cubic Na3OBr (Pm-3m, cubic), S at the Br position, 1/8 substitution by HSE06 → calculated widest gap near the Fermi level 2.844 eV, calculated gap between filled and empty levels 0.325 eV, net spin moment of the cell 1 μB, largest spin moment on one atom 0.210 μB
half-Heusler YPtSb by r2SCAN → calculated widest gap near the Fermi level 0.445 eV, calculated gap between filled and empty levels 0.445 eV; vs observed: band gap 0.16 eV (high-temperature resistivity)
Mo4S5Se3 (P3m1), neutral Se vacancy (site 2 of 3), 36-atom cell by LDA → calculated widest gap near the Fermi level 0.232 eV, calculated gap between filled and empty levels 0.000 eV
trigonal ordered Ti0.5Zr0.5S2 (P3m1, trigonal), neutral S vacancy defect (site 3 of 4), 24-atom supercell by HSE03 (remark: doubtful: the step to a band edge, which was taken from another method's bands, may not hold here) → calculated widest gap near the Fermi level 0.269 eV, calculated gap between filled and empty levels 0.127 eV
Al3GaP4 (P-43m) by PBE → calculated widest gap near the Fermi level 1.666 eV, calculated gap between filled and empty levels 1.666 eV
tetragonal ordered ZrGe0.5Si0.5O4 (I-4, tetragonal) by HSE06@PBE → calculated widest gap near the Fermi level 6.052 eV, calculated gap between filled and empty levels 6.052 eV
orthorhombic ordered W0.75Mo0.25S2 (Imm2, orthorhombic) by PBE0@PBE → calculated widest gap near the Fermi level 2.005 eV, calculated gap between filled and empty levels 2.005 eV; vs observed: W0.75Mo0.25S2 (alloy, P63/mmc): band gap 2.27 eV (1 layer, 300 K, scanning tunnelling spectroscopy)
wurtzite BAs, S at the As position, 1/18 substitution by PBE → calculated widest gap near the Fermi level 0.929 eV, calculated gap between filled and empty levels 0.000 eV; vs observed: undoped BAs (cubic (zinc blende), F-43m): band gap 1.82 eV (single crystal, 300 K, UV-visible absorption)
rhombohedral MnS (R-3m, rhombohedral), neutral S vacancy defect, 28-atom supercell by PW91 → calculated widest gap near the Fermi level 0.569 eV, calculated gap between filled and empty levels 0.569 eV
monoclinic ordered Ge0.25Si0.75O2 (C2/m, monoclinic), Al at the Si position (site 2 of 2), 16.7% Al substitution by r2SCAN+D3(BJ) → calculated widest gap near the Fermi level 4.632 eV, calculated gap between filled and empty levels 0.000 eV
trigonal AlBNP (P3m1, trigonal), neutral N vacancy defect, 36-atom supercell by mBJ (remark: doubtful) → calculated widest gap near the Fermi level 1.404 eV
tetragonal YGaAl2N4 (P-42m, tetragonal), neutral Y vacancy defect, 32-atom supercell by PBE → calculated widest gap near the Fermi level 1.046 eV, calculated gap between filled and empty levels 0.650 eV
NASICON-type PbTi4P6O24 by PBEsol → calculated widest gap near the Fermi level 2.977 eV, calculated gap between filled and empty levels 2.977 eV
monoclinic ordered Sn0.1Si0.4Ge0.5 (Cm, monoclinic), neutral Si-on-Ge antisite (site 3 of 5), 30-atom supercell by GLLB-SC (remark: doubtful: the k-points may have missed a band edge, or a crossing of bands) → calculated widest gap near the Fermi level 0.670 eV, calculated gap between filled and empty levels 0.670 eV
wurtzite GaN (P6_3mc, hexagonal), neutral N self-interstitial, 36-atom supercell by PBE (remark: doubtful) → calculated widest gap near the Fermi level 0.811 eV; vs observed: undoped GaN (hexagonal, P63mc): band gap 3.36 eV (300 K)
WMoS4 (Pmma), Nb substituting for Mo, 1 in 4 by PBE+D3(BJ) → calculated widest gap near the Fermi level 0.593 eV, calculated gap between filled and empty levels 0.000 eV; vs observed: undoped WMoS4 (alloy, P63/mmc): band gap 1.4 eV (photoluminescence at ambient conditions)
monoclinic ordered Si0.5Ge0.5 (Cm, monoclinic) by HSE06 → calculated widest gap near the Fermi level 1.074 eV, calculated gap between filled and empty levels 1.074 eV; vs observed: Si0.5Ge0.5 (alloy, amorphous): optical gap 1.43 eV (film, hydrogenated a-Si,Ge:H, about 50 at.% Ge, magnetron sputtered, Tauc plot)
trigonal ordered W0.5Mo0.5Se1.5Te0.5 (P3m1, trigonal), neutral Se vacancy defect (site 6 of 6), 36-atom supercell by rev-vdW-DF2 → calculated widest gap near the Fermi level 0.461 eV, calculated gap between filled and empty levels 0.461 eV
tetragonal ordered AlP0.5Sb0.5 (P-4m2, tetragonal), Cd at the Al position, 1/16 substitution by r2SCAN → calculated widest gap near the Fermi level 0.623 eV, calculated gap between filled and empty levels 0.000 eV
WMoS2Se2 (P3m1), P substituting for Se (next to 3 W), 1 in 8 by LDA → calculated widest gap near the Fermi level 0.426 eV, calculated gap between filled and empty levels 0.000 eV; vs observed: WMoS2Se2 (alloy, P63/mmc): optical gap 1.74 eV (nanostructure, UV-Vis absorbance)
alpha-Bi2SeO5, neutral O vacancy defect (site 4 of 6), 32-atom supercell by HSE06@PBE → calculated widest gap near the Fermi level 2.595 eV, calculated gap between filled and empty levels 2.595 eV
rhombohedral KCu3O2 (R-3m, rhombohedral) by PBE+D4 → calculated widest gap near the Fermi level 1.357 eV, calculated gap between filled and empty levels 1.357 eV
rhombohedral BaTiO3, vanadium at the Ti position, +1% biaxial strain in the (0001) plane, 1/7 doping by PBEsol → calculated widest gap near the Fermi level 1.610 eV, calculated gap between filled and empty levels 0.101 eV; vs observed: undoped BaTiO3 (tetragonal perovskite): band gap 3.2 eV (approximate value)
trigonal LaGaTe3 (P3m1, trigonal) by optB88-vdW → calculated widest gap near the Fermi level 0.301 eV, calculated gap between filled and empty levels 0.301 eV
trigonal Bi3Te2Se (P3m1, trigonal), S at the Se position (3-fold site), 12.5% S substitution by HSE06 → calculated widest gap near the Fermi level 0.454 eV, calculated gap between filled and empty levels 0.454 eV
cubic Ba2ZnMoO6 (Fm-3m, cubic), neutral Zn-on-Mo antisite, 40-atom supercell by LDA → calculated widest gap near the Fermi level 2.072 eV, calculated gap between filled and empty levels 0.000 eV
orthorhombic HfSiC2 (Cmc2_1, orthorhombic), neutral O at an interstitial site, biaxially strained by +1.5% in the (10-10) plane (ordered-cell indices), supercell of 32 atoms by HSE06+D3(BJ)-ATM → calculated widest gap near the Fermi level 1.636 eV, calculated gap between filled and empty levels 1.636 eV
trigonal GaAl2As3 (P3m1, trigonal) by PBE → calculated widest gap near the Fermi level 1.173 eV, calculated gap between filled and empty levels 1.173 eV
monoclinic ordered SnGe1.5Si0.5N4 (Pm, monoclinic), neutral N vacancy defect (site 7 of 8), 28-atom supercell by HSEsol (remark: doubtful: the moment doesn't fit the electron count, so bands are partly filled on this k-mesh) → calculated widest gap near the Fermi level 1.400 eV, calculated gap between filled and empty levels 0.000 eV, net spin moment of the cell 0.738 μB, largest spin moment on one atom 0.137 μB
rock salt SrTe (Fm-3m, cubic), Ba at the Sr position, 1/16 substitution by PBEsol → calculated widest gap near the Fermi level 1.558 eV, calculated gap between filled and empty levels 1.558 eV; vs observed: undoped SrTe (Fm-3m): smallest direct gap 3.6 eV (optical spectroscopy)
orthorhombic Y2PF3 (Cmmm, orthorhombic), neutral P vacancy defect, 24-atom supercell by HSE03 (remark: doubtful) → calculated widest gap near the Fermi level 0.776 eV
monoclinic ordered Ba0.5Sr0.5TiO3 (Cm, monoclinic) by r2SCANh → calculated widest gap near the Fermi level 3.164 eV, calculated gap between filled and empty levels 3.164 eV; vs observed: Ba0.5Sr0.5TiO3 (alloy, Pm-3m): optical gap 3.96 eV (film)